Simulation summary

We ran DFT-PBEsol on the (010) surface of KCN (space group Cc) (10.9 Å film) and found that its mean nearest-neighbour distance is 1.708 Å, its z_max − z_min of the slab's atomic positions is 8.907 Å and its minimum interatomic distance is 1.175 Å.

We ran optB88-vdW on dicobalt boride (space group I4/mcm) and found that its DOS within ~0.4 eV of EF is 1.075 states/eV per atom, its degree of spin polarisation around EF is -48.55 % and its maximum spin magnetic moment on a single atom is 0.940 Bohr magnetons. Experimentally, it has an ordered moment of 0.76 μB (tetragonal I4/mcm, for Co, magnetization).

When the (110) surface of V8Co (space group I4/mmm) (6.2 Å film) is calculated with r2SCAN+rVV10, the E_surf is 3.3 J/m².

We ran DFT-PBEsol on BaPtAuAsSb (space group P4/nmm) and found that its optical reflectance for 589 nm light is 45.04 %, its refractive index at 589 nm is 2.801, its extinction coefficient k at 589 nm is 2.437, its refractive index at 193 nm is 1.594 and its extinction coefficient k at 193 nm is 1.980.

We ran DFT-PBEsol on a (010)-oriented In2GaSb3 surface (space group Imm2) (13.5 Å slab) and found that its E_surf is 0.5 J/m².

When Zn substituting for Si (site 1 of 2) in alpha-Si3N4 (space group P31c) (1 in 12) is calculated with SOGGA (remark: doubtful: the moment doesn't fit the electron count, so bands are partly filled on this k-mesh), the total magnetization of the cell is 1.531 Bohr magnetons and the maximum spin magnetic moment on a single atom is 0.273 Bohr magnetons.

We ran SCAN+rVV10 on Hf2Ni2Au (space group P4/mbm) (remark: doubtful: it includes the strain energy of another functional's geometry) and found that its formation energy is -0.7 eV atom⁻¹.

We ran DFT-PBEsol on a (100)-oriented Zr5In surface (space group Cmmm) (8.8 Å slab) and found that its DOS within ~0.2 eV of EF is 1.416 states/eV per atom.

When cadmium monosulfide (space group R3m) is calculated with DFT (r2SCAN), the calculated minimum direct band gap is 1.613 eV. In experiments on CdS (P63mc), the band gap is 2.5 eV.

We ran mBEEF on C substituting for B in tetragonal Fe2B (space group I4/mcm) (1 in 8) (remark: doubtful: it includes the strain energy of another functional's geometry) and found that its ΔE_sub is 1.7 eV.

We ran DFT (LDA) on the (101) face of cassiterite (tin(IV) oxide) (10.7 Å slab) and found that its electron affinity χ is 6.8 eV. Experiment gives SnO2 (P42/mnm) an electron affinity of 4.8 eV.

We ran hybrid DFT (HSE06) on the neutral point defect V_As (site 2 of 3) in In8P5As3 (space group P3m1) (48-site supercell) and found that its calculated energy of the lowest unoccupied state relative to the highest occupied state is 0.000 eV and its maximum spin magnetic moment on a single atom is 0.075 Bohr magnetons.

When the neutral point defect V_Se (site 4 of 4) in Mg2Pb5Se7 (space group P-1) (supercell size: 28 atoms, reference: pure elements) is calculated with PET-OMat-S (machine-learned potential), the formation energy is 2.5 eV.

When the point defect Te_Ir in Ba2IrO4 (space group I4/mmm) (1 of 5 replaced) is calculated with DFT (r2SCAN), the DOS within ~0.4 eV of EF is 0.383 states/eV per atom.

We ran DFT (r2SCAN) on a (001)-oriented InSn surface (space group Pmmn) (6.7 Å slab) (remark: doubtful) and found that its work function Φ is 4.4 eV.

We ran HSE06+D3(BJ) on N substituting for S (site 1 of 2) in Hf3ZrS2Se6 (space group P3m1) (1 in 8) (remark: doubtful: it includes the strain energy of another functional's geometry) and found that its ΔE_sub is 2.1 eV.

When CrGaB2O6 (space group R-3) is calculated with DFT-PBEsol, the maximum spin magnetic moment on a single atom is 2.804 Bohr magnetons.

When a neutral In vacancy in MnCo4In (space group F-43m) (24-atom cell) is calculated with vdW-DF-cx (remark: doubtful), the total magnetization of the cell is 38.58 Bohr magnetons.

When a (001)-oriented TlFeBr3 surface (space group Pnma) (7.5 Å slab) is calculated with hybrid DFT (HSE06), the electron affinity χ is 2.9 eV.

We ran rVV10 on the point defect Ti_Nb in 2H-niobium(IV) selenide (1 of 8 replaced) and found that its DOS within ~0.4 eV of EF is 0.660 states/eV per atom, its degree of spin polarisation around EF is -7.46 %, its total magnetization of the cell is 0.944 Bohr magnetons and its maximum spin magnetic moment on a single atom is 0.345 Bohr magnetons.

We ran DFT-PBEsol on the neutral point defect V_Se (4-fold site) in Sn3TeSe3 (space group P21/m) (28-site supercell) and found that its DOS within ~0.4 eV of EF is 0.349 states/eV per atom.

When LaRh2PtB (space group P2/m) is calculated with hybrid DFT (HSE06), the DOS within ~0.4 eV of EF is 0.155 states/eV per atom.

We ran PET-OMat-S+D3(BJ) (machine-learned potential) on a (100)-oriented KAuBr3 surface (space group C2/m) (21.5 Å slab) and found that its E_surf is 0.2 J/m².

We ran DFT (r2SCAN) on the point defect Ga_Zn (next to 10 Zn) in MgNiZn11 (space group P-1) (1 of 22 replaced) and found that its ΔE_sub is 0.3 eV.